At the DFT-HSE06 level, CaLa$_{2}$Ir (space group R3m, rhombohedral) (under 4 GPa pressure) shows a volume of 33.4 Å³ per atom.
According to DFT-r2SCAN, ScCu$_{4}$Au (space group F-43m, cubic) has a volume of 13.7 Å³ per atom.
At the DFT (LDA) level, Zr$_{3}$Pt (space group Pm-3n, cubic) shows a volume of 19.0 Å³ per atom.
At the DFT (LDA) level, Ac$_{2}$PH$_{2}$Br (space group P-3m1, trigonal) shows a volume of 20.9 Å³ per atom.
According to DFT-r2SCAN, MnSnAl (space group P4$_{2}$/mmc, tetragonal) (remark: doubtful) has a volume of 18.9 Å³ per atom.
According to DFT-HSE06, Sc4Co (space group I4/m) (+0.5% biaxial strain in the (100) plane) has a volume of 21.0 Å³ per atom.
At the MACE-MPA-0 (machine-learned potential) level, Cd3ZnO4 (space group R3m) shows a volume of 15.8 Å³ per atom.
At the PET-OMAD-S (machine-learned potential) level, ordered Cd$_{0.25}$Hg$_{0.75}$Se$_{0.25}$Te$_{0.75}$ (space group R3m, rhombohedral) shows a volume of 33.0 Å³ per atom.
According to optB88-vdW, Ga3AlNAs3 (space group P3m1) has a volume of 20.9 Å³ per atom.
According to HSEsol, LiGaSeS (space group I2$_{1}$2$_{1}$2$_{1}$, orthorhombic) (under biaxial strain of +1.5% in the (001) plane) has a volume of 21.3 Å³ per atom.
At the DFT-PBEsol level, B19 TiPt (space group Pmma) shows a volume of 15.1 Å³ per atom. When TiPt (Pm-3m) is measured, the volume is 16.26 Å³/atom (diffraction).
According to r²SCAN+D4, InAsS$_{4}$ (space group I-4, tetragonal) has a volume of 25.5 Å³ per atom.